Calculated properties

Bi₂Mg₂Sr in C2/m was studied in r2SCAN+D4, where its calculated smallest direct gap equals 0.629 eV. Within r²SCAN, the (1 0 0) face of AgCd₂GaSe₄ in I4̄2m (12.0 Å thin film) is found to have a calculated smallest direct gap of 1.363 eV. As measured, bulk AgCd2GaSe4 (Pmn21) has a band gap of 1.7 eV (293 K, optical absorption edge).